{"compound": "HMnCl₃", "space_group": "P-1, #2", "method": "SOGGA", "remark": "not the ground state; doubtful", "CBM effective mass [m₀]": 2.12}
{"compound": "Cr₃Ta₂NbC₆", "space_group": "P3m1, #156", "system": "Si_C defect (site 5 of 6), 1 out of 24", "method": "GGA-PBEsol", "electronic DOS in a window of about ±0.4 eV centered on the Fermi energy [states/eV per atom]": 0.552, "spin polarisation near the Fermi level [%]": 21.53, "total spin magnetic moment of the cell [Bohr magnetons]": 13.44, "max. atomic spin moment m_s [Bohr magnetons]": 1.502}
{"compound": "Ca₂Pt₃AuGe₄", "space_group": "P-4m2, #115", "system": "neutral V_Ge defect (site 2 of 3), relative to the pure elements, supercell of 30 atoms", "method": "HSE", "remark": "doubtful: it includes the strain energy of another functional's geometry", "formation enthalpy [eV]": 1.16}
{"compound": "Au₂Ag₃", "space_group": "I4/mmm, #139", "system": "Pt_Ag defect (next to 4 Ag and 8 Au), 1 out of 15", "method": "GGA-PBEsol", "substitutional energy [eV]": 0.20}
{"compound": "PtSbAs", "space_group": "P2₁/c, #14", "method": "GGA-PBEsol", "calculated band gap [eV]": 0.00}
{"compound": "Ca₄N₂BrI", "space_group": "R-3m, #166", "system": "(11-20) surface, 5.6 Å thick film", "method": "GGA-PBEsol", "surface energy σ [J m⁻²]": 0.83}
{"compound": "LiAuC₂", "space_group": "P-6m2, #187", "system": "(11-20) surface, 5.6 Å thick film", "method": "HSE", "calculated band gap [eV]": 2.54}
{"compound": "Ba2Mg3Zn", "space_group": "R-3m", "method": "r²SCAN", "electronic DOS in a window of about ±0.4 eV centered on the Fermi energy [states/eV per atom]": 0.884}
{"compound": "Sc₄Pd₂NiZn", "space_group": "R-3m, #166", "system": "(11-20) surface, 9.2 Å thick film", "method": "GGA-PBEsol", "surface energy σ [J m⁻²]": 1.34}
{"compound": "MgBiS₂Br", "space_group": "C2/m, #12", "method": "PET-OMat-S (machine-learned potential)", "Voigt–Reuss–Hill shear modulus [GPa]": 20.13, "isotropic Young's modulus in the Voigt–Reuss–Hill (VRH) scheme [GPa]": 50.09, "Poisson's ratio (Voigt–Reuss–Hill average)": 0.244, "isotropic aggregate V_P [km/s]": 3.414, "aggregate shear-wave velocity V_S [km/s]": 1.986, "Debye temperature from elastic wave velocities [K]": 225.7}
{"compound": "Hf₉In₂Al", "space_group": "P4/mmm, #123", "system": "neutral V_In defect, relative to the pure elements, supercell of 24 atoms", "method": "r²SCAN+SOC", "remark": "doubtful: it includes the strain energy of another functional's geometry", "formation enthalpy [eV]": 3.79}
{"compound": "infinite-layer CaCuO₂", "system": "Pd_Cu defect, 1 out of 8", "method": "HSE", "electronic DOS in a window of about ±0.4 eV centered on the Fermi energy [states/eV per atom]": 0.143}
{"compound": "HfNb2Ge", "system": "(001) film, about 8 Å thick (on the ordered crystal's own axes), with V for the outermost Nb", "method": "HSE12s", "E_vac − E_F [eV]": 4.06}
{"compound": "half-Heusler MnPtSn", "space_group": "F-43m, #216", "method": "HSE", "elastic stiffness constant C44 [GPa]": 32.35, "max. atomic spin moment m_s [Bohr magnetons]": 4.444, "Poisson's ratio (Voigt–Reuss–Hill average)": 0.374, "isotropic aggregate V_P [km/s]": 3.813, "aggregate shear-wave velocity V_S [km/s]": 1.708, "Debye temperature from elastic wave velocities [K]": 210.1, "expt.": "ordered moment = 3.52 μB (cubic half-Heusler, for Mn, 2 K, powder neutron diffraction)"}
{"compound": "MnFe₃B₄", "space_group": "Pmm2, #25", "system": "neutral Oᵢ defect, calculated in a cell of 32 atoms", "method": "HSE", "electronic DOS in a window of about ±0.4 eV centered on the Fermi energy [states/eV per atom]": 0.214, "spin polarisation near the Fermi level [%]": -20.12, "total spin magnetic moment of the cell [Bohr magnetons]": 38.98, "max. atomic spin moment m_s [Bohr magnetons]": 2.886}
{"compound": "FeNi₁₄Si", "space_group": "P4/mmm, #123", "system": "neutral V_Ni defect (site 1 of 5), calculated in a cell of 32 atoms", "method": "optPBE-vdW", "electronic DOS in a window of about ±0.4 eV centered on the Fermi energy [states/eV per atom]": 1.252, "spin polarisation near the Fermi level [%]": -42.41, "total spin magnetic moment of the cell [Bohr magnetons]": 17.25, "max. atomic spin moment m_s [Bohr magnetons]": 2.668}
{"compound": "Sc2GaTe", "space_group": "Cmcm", "system": "(110) surface, 8.0 Å film", "method": "GGA-PBEsol", "E_vac − E_F [eV]": 3.20}
{"compound": "MgCoB", "space_group": "P4/nmm, #129", "system": "(101) surface, 11.9 Å thick film", "method": "r²SCAN", "average distance from each atom to its closest neighbor [Å]": 2.164, "z_max − z_min of the slab's atomic positions [Å]": 11.15, "shortest nearest-neighbor distance [Å]": 1.895}
{"compound": "YbPb", "space_group": "P4/mmm, #123", "system": "(101) surface, 8.3 Å thick film", "method": "MS-PBEl", "remark": "doubtful", "electronic DOS in a window of about ±0.2 eV centered on the Fermi energy [states/eV per atom]": 0.393}
{"compound": "SiGe", "space_group": "Pmma", "system": "(100) surface, 7.8 Å film, hydrogen-capped", "method": "HSE", "IP [eV]": 4.87}
{"compound": "InGaWO6", "space_group": "P-421m", "system": "(100) surface, 7.0 Å film", "method": "r²SCAN+rVV10", "remark": "doubtful: the cells may differ in a second way, such as a distortion that only some of them made, so their differences needn't come from the stated change", "calculated band gap [eV]": 2.74}
{"compound": "K₂SrCr₂O₈", "space_group": "R-3m, #166", "system": "neutral V_Sr defect, calculated in a cell of 52 atoms", "method": "optB88-vdW", "total spin magnetic moment of the cell [Bohr magnetons]": 1.998, "max. atomic spin moment m_s [Bohr magnetons]": 0.124}
{"compound": "Co₂AlSi₂", "space_group": "P-3m1, #164", "system": "Ru_Co defect, 1 out of 12", "method": "r²SCAN+rVV10", "electronic DOS in a window of about ±0.4 eV centered on the Fermi energy [states/eV per atom]": 0.345}
{"compound": "In₂Al₃P₅", "space_group": "C2, #5", "system": "Ge_In defect, 1 out of 6", "method": "optB88-vdW", "remark": "doubtful: it includes the strain energy of another functional's geometry", "substitutional energy [eV]": 1.28}